{"compound": "palmierite-type Ba3Nb2O8", "space_group": "R-3m", "system": "-3% biaxial strain in the (10-10) plane", "method": "DFT (r2SCAN)", "lattice constant c [Å]": 20.71, "density [g/cm³]": 5.460, "mean distance to the nearest neighbour [Å]": 2.008, "longest distance from Ba to its first shell of neighbours [Å]": 2.756, "strain normal to the (10-10) plane [%]": 3.571, "experiment": "unstrained Ba3Nb2O8 (R-3m): a = 6.048, c = 21.289 Å (diffraction)"}
{"compound": "Ba2YSbO6", "space_group": "No. 148", "method": "DFT-PBEsol", "remark": "doubtful", "lattice constant c [Å]": 14.55}
{"compound": "Al2B3N5", "space_group": "No. 119", "system": "-1% (100) biaxial strain", "method": "hybrid DFT (HSE06)", "lattice constant c [Å]": 19.85, "density [g/cm³]": 3.528, "mean distance to the nearest neighbour [Å]": 1.665, "shortest distance from Al to its first shell of neighbours [Å]": 1.802, "longest distance from Al to its first shell of neighbours [Å]": 1.817, "strain normal to the (100) plane [%]": 0.338}
{"compound": "Ga5PAsSb3", "space_group": "No. 160", "system": "-1.6% (10-10) biaxial strain", "method": "DFT (r2SCAN)", "lattice constant c [Å]": 50.39, "density [g/cm³]": 5.377, "mean distance to the nearest neighbour [Å]": 2.485, "shortest distance from P to its first shell of neighbours [Å]": 2.339, "longest distance from P to its first shell of neighbours [Å]": 2.513, "strain normal to the (10-10) plane [%]": 1.066}
{"compound": "ordered Mg0.5Zn0.5Te", "space_group": "No. 115", "system": "+0.5% (100) biaxial strain", "method": "DFT (r2SCAN)", "lattice constant c [Å]": 6.368, "density [g/cm³]": 4.575, "mean distance to the nearest neighbour [Å]": 2.702, "shortest distance from Te to its first shell of neighbours [Å]": 2.673, "longest distance from Te to its first shell of neighbours [Å]": 2.787, "strain normal to the (100) plane [%]": -0.379}
{"compound": "AgAuN4Te2", "space_group": "No. 2", "method": "r2SCAN+D3(BJ)", "remark": "doubtful", "lattice constant c [Å]": 8.379}
{"compound": "tetragonal TaNi3", "system": "-1.2% (100) biaxial strain", "method": "DFT (r2SCAN)", "lattice constant c [Å]": 7.325, "density [g/cm³]": 12.47, "mean distance to the nearest neighbour [Å]": 2.548, "shortest distance from Ni to its first shell of neighbours [Å]": 2.548, "longest distance from Ni to its first shell of neighbours [Å]": 2.587, "strain normal to the (100) plane [%]": 1.417, "experiment": "unstrained TaNi3 (I4/mmm): a = 3.627, c = 7.455 Å (diffraction)"}
{"compound": "MgNa2SnS4", "space_group": "No. 82", "method": "hybrid DFT (HSE06)", "remark": "doubtful: two programs disagree under PBEsol", "lattice constant c [Å]": 10.17}
{"compound": "AgCuHgSnS4", "space_group": "No. 82", "system": "+1.5% (100) biaxial strain", "method": "DFT (r2SCAN)", "lattice constant c [Å]": 11.31, "density [g/cm³]": 5.558, "mean distance to the nearest neighbour [Å]": 2.385, "shortest distance from Sn to its first shell of neighbours [Å]": 2.443, "longest distance from Sn to its first shell of neighbours [Å]": 2.445, "strain normal to the (100) plane [%]": -2.143}
{"compound": "CdSiF6", "space_group": "No. 148", "system": "+2% (10-10) biaxial strain", "method": "hybrid DFT (HSE06)", "lattice constant c [Å]": 13.85, "density [g/cm³]": 3.818, "mean distance to the nearest neighbour [Å]": 1.761, "shortest distance from F to its first shell of neighbours [Å]": 1.692, "longest distance from F to its first shell of neighbours [Å]": 1.693, "strain normal to the (10-10) plane [%]": -0.880}
{"compound": "GeSeH2", "space_group": "No. 8", "method": "r2SCAN+rVV10", "remark": "doubtful: two programs disagree under rev-vdW-DF2", "lattice constant c [Å]": 7.786}
{"compound": "InAlO3", "space_group": "R3m", "system": "+1.5% uniaxial strain along [11-20]", "method": "DFT (r2SCAN)", "lattice constant c [Å]": 17.88, "density [g/cm³]": 5.758, "mean distance to the nearest neighbour [Å]": 1.933, "shortest distance from In to its first shell of neighbours [Å]": 2.158, "longest distance from In to its first shell of neighbours [Å]": 2.194, "mean transverse strain [%]": -0.492}
{"compound": "ilmenite-type LN", "system": "+2% (11-20) biaxial strain", "method": "hybrid DFT (HSE06)", "lattice constant c [Å]": 14.58, "density [g/cm³]": 4.284, "mean distance to the nearest neighbour [Å]": 1.923, "shortest distance from O to its first shell of neighbours [Å]": 1.867, "longest distance from O to its first shell of neighbours [Å]": 2.354, "strain normal to the (11-20) plane [%]": -1.158, "experiment": "unstrained LiNbO3 (R-3): a = 5.212, c = 14.356 Å (powder, Powder X-ray Rietveld refinement); unstrained LiNbO3 (ilmenite, R3c): density = 4.628 g/cm³ (single crystal)"}
{"compound": "ordered YTe0.5Se0.5", "space_group": "No. 160", "system": "uniaxial [11-20] strain of +1.5%", "method": "DFT (r2SCAN)", "lattice constant c [Å]": 21.68, "density [g/cm³]": 5.963, "mean distance to the nearest neighbour [Å]": 2.911, "shortest distance from Y to its first shell of neighbours [Å]": 2.821, "longest distance from Y to its first shell of neighbours [Å]": 3.159, "mean transverse strain [%]": -0.414}
{"compound": "Sc2ZnGeN4", "space_group": "No. 82", "system": "+1.6% (110) biaxial strain", "method": "DFT (r2SCAN)", "lattice constant c [Å]": 9.501, "density [g/cm³]": 4.513, "mean distance to the nearest neighbour [Å]": 1.963, "shortest distance from N to its first shell of neighbours [Å]": 1.887, "longest distance from N to its first shell of neighbours [Å]": 2.123, "strain normal to the (110) plane [%]": -1.522}
{"compound": "PdSnF6", "space_group": "No. 148", "system": "+1.5% (0001) biaxial strain", "method": "DFT (r2SCAN)", "lattice constant c [Å]": 14.45, "density [g/cm³]": 4.711, "mean distance to the nearest neighbour [Å]": 2.003, "shortest distance from Pd to its first shell of neighbours [Å]": 2.147, "longest distance from Pd to its first shell of neighbours [Å]": 2.147, "strain normal to the (0001) plane [%]": -0.879, "experiment": "unstrained PdSnF6 (LiSbF6 type, R-3): c = 14.64 Å"}
{"compound": "tricalcium dinitride", "space_group": "No. 164", "system": "-2.4% (10-10) biaxial strain", "method": "hybrid DFT (HSE06)", "lattice constant c [Å]": 6.472, "density [g/cm³]": 2.894, "mean distance to the nearest neighbour [Å]": 2.397, "shortest distance from Ca to its first shell of neighbours [Å]": 2.333, "longest distance from Ca to its first shell of neighbours [Å]": 2.918, "strain normal to the (10-10) plane [%]": 3.752, "experiment": "unstrained Ca3N2 (cubic, Ia-3): density = 2.63 g/cm³ (X-ray)"}
{"compound": "tetragonal lead titanium oxide", "system": "uniaxial [100] strain of -2%", "method": "DFT (r2SCAN)", "remark": "doubtful: two programs disagree under PBEsol", "lattice constant c [Å]": 4.598, "experiment": "unstrained PbTiO3 (tetragonal perovskite, P4mm): a = 3.902, c = 4.143 Å"}